First-principles data

At the r²SCAN+rVV10 level, Br₂CdO₂Sn₂ in C2/m shows a harmonic mean of the directional hole effective masses of 1.051 m_e.
According to optPBE-vdW, C₄Cr₂HfSi in P3m1 has an E_form of 0.13 eV atom⁻¹.
According to MACE-MPA-0 (machine-learned potential), HfSn₂ in Cmcm (-2.25% (001) biaxial strain, out-of-plane dimension fixed) has a wavenumber of the lowest-lying optical phonon at the Brillouin zone centre (negative if imaginary) of 71.77 1/cm.
At the DFT-PBEsol level, In4AlP4Sb in Imm2 (+0.75% uniaxial strain along [010]) (remark: without LO-TO splitting) shows an ω_max(Γ) of 382 1/cm.
According to r²SCAN+D4, NaCd2InSe2S2 in Fmm2 has a static dielectric constant κ of 8.4.
At the vdW-DF3-opt2 level, Cd2Si2P3As in C2 shows a volume of 22.0 A^3/atom.
According to DFT-r2SCAN, Hg₂SSeSnTe in P2₁ (remark: without LO-TO splitting) has an ω_max(Γ) of 286 1/cm.
According to DFT (LDA), CuLaPdZn in R3m ((11-20)-plane biaxial strain: -2.4%) has a mean density of states in a window of roughly ±0.2 eV centred on EF of 0.591 states/eV per atom and a Fermi velocity averaged over the Fermi surface of 4.872 10⁵ m/s.
At the r²SCAN+D3(BJ) level, Mg₂O₇SrZr₂ in Imm2 (in the SrMg₂Ti₂O₇ lattice) shows an average ε∞ of 3.955 and a long-wavelength refractive index n∞ averaged over polarisation directions of 1.989.
According to DFT (LDA), Cs₂I₄Pb in C2/m has a computed min. direct gap of 2.456 eV.
At the r²SCAN+rVV10 level, MoS₂Se₂Sn in P-6m2 shows a wavenumber of the lowest-lying optical phonon at the Brillouin zone centre (negative if imaginary) of -47.74 1/cm.
At the DFT-r2SCAN level, theta-alumina (uniaxial strain ε = +2.4% along [100]) shows a volume of 9.5 A^3/atom. When unstrained Al2O3 (C2/m) is measured, the volume is 9.37 Å³/atom (diffraction).
According to OFR2, ordered CaS₀.₅Se₀.₅ in R-3m ((0001)-plane biaxial strain: +0.75%) has a volume of 24.1 A^3/atom.
According to DFT-PBEsol, Cu2GaAlTe2Se2 in C2 has a K0 of 63 GPa.
At the DFT-PBEsol level, Ag₂S₄SiZn in I-42m shows an arithmetic mean of the Voigt and Reuss shear moduli of 22.68 GPa, an E_VRH of 61.67 GPa, an elastic stiffness coefficient c11 of 87.90 GPa, an elastic stiffness coefficient c12 of 61.34 GPa and an elastic stiffness coefficient c13 of 64.94 GPa.
At the SOGGA level, Sn3Ge in P-4m2 shows a mean density of states in a window of roughly ±0.4 eV centred on EF of 0.102 states/eV per atom and a mixing energy relative to Ge and Sn in the Fd-3m structure of 35.98 meV/atom.